Within PBEsol, AlAuZr (F-43m) is found to have a volume of 20.4 Å³ per atom.
Ge3As4 (P-43m) was studied in r2SCAN, where its volume equals 23.3 Å³ per atom.
Within LDA, defect stannite ZnIn2Se4 (I-42m) is found to have a volume of 25.9 Å³ per atom. When ZnIn2Se4 (I-4) is measured, the volume is 26.60 Å³/atom (diffraction).
Sn2Pb3Se2Te3 (R3m) was studied in PET-OMAD-S (machine-learned potential), where its volume equals 30.4 Å³ per atom.
Within HISS, AgPdSc (I4mm) is found to have a volume of 17.9 Å³ per atom.
Within PBEsol, AgAlTi2 (P4/mmm) is found to have a volume of 16.0 Å³ per atom.
Within PET-MAD-S 1.6 (machine-learned potential), RbC (P-62m) is found to have a volume of 27.5 Å³ per atom.
ordered GeTe1.75Se0.25 (P3m1) was studied in LDA, where its volume equals 25.9 Å³ per atom.